{"compound": "CsIO3", "space_group": "R3m", "experimental value": "volume 20.37 Å³/atom (296 K, diffraction)", "method": "PET-OMAD-S (machine-learned potential)", "volume [A^3/atom]": 19.5}
{"compound": "orthorhombic ordered Ga₀.₆Al₀.₄As", "space_group": "Imm2, #44", "method": "PET-OMat-S (machine-learned potential)", "volume [A^3/atom]": 23.7}
{"compound": "orthorhombic Ga1 La1 Sn1 Y1", "space_group": "Amm2, #38", "method": "GGA-PBEsol", "volume [A^3/atom]": 27.0}
{"compound": "monoclinic Cl1 Sb1 Se1", "space_group": "P2₁/m, #11", "system": "on the lattice of AsSeCl", "method": "HSE06+D3(BJ)", "lowest optical phonon frequency at Γ (imaginary shown as negative) [cm⁻¹]": 66.27}
{"compound": "triclinic ordered AuSeI₀.₂₅Br₀.₇₅", "space_group": "P1, #1", "method": "GGA-PBEsol", "remark": "without LO-TO splitting", "highest phonon wavenumber at q = 0 (without LO–TO splitting) [cm⁻¹]": 244}
{"compound": "tetragonal Au1 In1 Sn2", "space_group": "P4/mmm, #123", "method": "LDA", "remark": "without LO-TO splitting", "highest phonon wavenumber at q = 0 (without LO–TO splitting) [cm⁻¹]": 131}
{"compound": "tetragonal ordered Hf₀.₅Zr₀.₅TaSi", "space_group": "I4mm, #107", "method": "r²SCAN", "volume [A^3/atom]": 17.9}
{"compound": "tetragonal In2 Li1 Sb1 Te2", "space_group": "I4̄m2, #119", "method": "HSE", "computed bandgap energy [eV]": 1.11}
{"compound": "hexagonal I1 Mg1 N1 Sr1", "space_group": "P6₃mc, #186", "method": "PBEsol+D3", "computed E_g^dir [eV]": 1.511}
{"compound": "MgCN2", "space_group": "Pnma", "experimental value": "MgCN2 (R-3m): formation enthalpy -60.3 kcal/mol (298 K)", "method": "r²SCAN", "ΔE_f [eV atom⁻¹]": -0.75}
{"compound": "LuTaN2O", "space_group": "Pmc21", "method": "HISS+SOC", "computed bandgap energy [eV]": 3.05}
{"compound": "tetragonal Ag1 Sn2", "space_group": "I4/mcm, #140", "method": "r²SCAN", "remark": "without LO-TO splitting", "highest phonon wavenumber at q = 0 (without LO–TO splitting) [cm⁻¹]": 154}